Calculated properties

- Rb2Sn2O3 (rubidium tin oxide) [R-3m], point defect Ba(Rb) (site 1 of 2), 1-in-8 replacement: GGA-PBE unit cell dimension a 6.189 Å, unit-cell parameter c 15.06 Å, doped-site bond distance d_avg, averaged over the 6 nearest neighbours 2.941 Å, lattice volume change on a per-atom basis -3.607 %
- CuPt-ordered Ga0.5Al0.5As, point defect V(As)^{0} (next to 3 Al and 1 Ga), 64 atoms per supercell: GGA-PBE (remark: doubtful) net magnetic moment of the simulation cell (spin only) 0.500 Bohr magnetons, largest atomic spin magnetic moment 0.051 Bohr magnetons
- AlGaPSb [P3m1], point defect Hg(Al), 25% Hg doping: GGA-PBEsol unit cell dimension a 4.044 Å, unit-cell parameter c 6.954 Å, doped-site bond distance d_avg, averaged over the 4 nearest neighbours 2.652 Å, lattice volume change on a per-atom basis 0.541 %
- Co-Ag-Al compound CoAgAl2 [P4/mmm], point defect V(Ag)^{0}, 32 atoms per supercell: GGA-PBEsol avg. 1NN radial relaxation around the defect (+ outward, − inward) -0.042 Å, largest displacement of a host atom 0.059 Å
- RuMoSr2Ba2O8 [C2]: HSE06@PBE (remark: doubtful: the step to a band edge, which was taken from another method's bands, may not hold here) theoretical largest gap near E_F 1.240 eV, theoretical HOMO-LUMO gap 1.240 eV
- CdZn2O3 (cadmium zinc oxide) [Imm2], (010) facet, film thickness 10.0 Å: GGA-PBEsol surface energy per unit area 1.0 J/m2
- (11-20)-oriented indium gallium zinc oxide surface [R3m], film thickness 5.0 Å: GGA-PBEsol EA 4.7 eV
- ordered Hf0.5Zr0.5C [P4/mmm]: DFT-LDA electronic density of states near the Fermi level (within about 0.2 eV) 0.141 states/eV per atom
- ordered In0.4Ga0.6N [R3m], point defect V(N)^{0} (site 5 of 5), 30 atoms per supercell: GGA-PBEsol theoretical largest gap near E_F 0.618 eV, theoretical HOMO-LUMO gap 0.000 eV [experimental value: In0.4Ga0.6N (alloy, P63mc): band gap 2.05 eV (film, optical transmission)]
- (111)-oriented L12 SnPd3 surface [Pm-3m], film thickness 9.3 Å: GGA-PBE E_vac − E_F 4.7 eV
- YLuPCl [R3m]: PET-OMAD-S (machine-learned potential) (remark: doubtful: it relaxed to a cell whose proportions differ from the given one's by over 8%) volume 21 Å³/atom
- MnPdGe [P-62m], (10-10) surface, 4.1 Å film: GGA-PBEsol average nearest-neighbor distance 2.542 Å, z_max − z_min of the slab's atomic positions 2.332 Å, min. internuclear distance 2.473 Å
- (100)-oriented tetrapalladium sulfide surface [P-42_1c], film thickness 7.7 Å: PBE+rVV10L electronic density of states near the Fermi level (within about 0.2 eV) 0.637 states/eV per atom
- rock-salt zirconium mononitride [Fm-3m], point defect B(N), 1-in-16 replacement: rVV10 (remark: doubtful) substitutional energy 2.1 eV
- layered lithium niobite, point defect O(i)^{0}, 32 atoms per supercell: TPSS theoretical largest gap near E_F 1.185 eV, theoretical HOMO-LUMO gap 1.185 eV
- W4Mo [R-3m]: MACE-MPA-0 (machine-learned potential) E_f 0.0 eV atom⁻¹
- Ni-Au-Sn compound Ni2AuSn, thin (110)-oriented layer, ~9 Å thick, outermost Sn replaced by Si: GGA-PBEsol average nearest-neighbor distance 2.457 Å, vertical distance between the top and bottom atoms 6.490 Å, distance from a substituted site to the nearest host atom in the film 2.295 Å
- ordered W0.25Mo0.75Se2 [Pmm2], point defect Mo(Se)^{0} (site 1 of 4), 24 atoms per supercell: rev-vdW-DF2 (remark: doubtful) net magnetic moment of the simulation cell (spin only) 2.002 Bohr magnetons
- TaSiAs [P4/nmm], neutral Si vacancy, 24-atom cell: GGA-PBEsol avg. 1NN radial relaxation around the defect (+ outward, − inward) -0.028 Å, largest displacement of a host atom 0.094 Å
- (110)-oriented TiHf2C2O surface [I4/mmm], film thickness 4.5 Å: GGA-PBEsol electronic density of states near the Fermi level (within about 0.2 eV) 0.420 states/eV per atom
- Re2YGeC [Cmcm]: GGA-PBEsol electronic density of states near the Fermi level (within about 0.4 eV) 0.531 states/eV per atom
- B2TaNbO8 [I-4m2]: GGA-PBE one-third of the trace of the high-frequency dielectric tensor 5.564, polarization-averaged long-wavelength refractive index 2.359, signed birefringence (n_ε − n_ω) -0.011
- ordered Ge0.8Si0.2 [C2/m], point defect Al(Ge) (site 2 of 4), 1-in-24 replacement: r²SCAN theoretical largest gap near E_F 0.288 eV, theoretical HOMO-LUMO gap 0.000 eV [experimental value: undoped Ge0.8Si0.2 (diamond, random alloy, Fd-3m): band gap 0.85 eV (300 K)]
- Mn-Ga-Al-Sn compound Mn2GaAlSn2 [P4mm], point defect Sn(Ga)^{0}, 24 atoms per supercell: r²SCAN (remark: doubtful: two programs disagree under PBEsol) net magnetic moment of the simulation cell (spin only) 25.54 Bohr magnetons